Calculated properties

1. monoclinic SrLuAl4Ge4 in P2/m, No. 10: GGA-PBE lattice constant a 6.913 Å, lattice constant b 4.253 Å, lattice constant c 7.430 Å, density 5.025 g/cm³, mean distance to the nearest neighbour 2.643 Å, β of the conventional cell 90.05 °
2. rutile cobalt(II) fluoride: PBE+U largest spin moment on one atom 2.750 μB [expt.: ordered moment = 2.57 μB (rutile, powder, for Co, neutron diffraction)]
3. cubic Hf3InN4 in Pm-3m, No. 221: r2SCAN meta-GGA volume 11.9 Å³ per atom
4. trigonal W2SSe3 in P3m1, No. 156: GGA-PBE (remark: doubtful: it includes the strain energy of another functional's geometry) energy of formation -0.60 eV per atom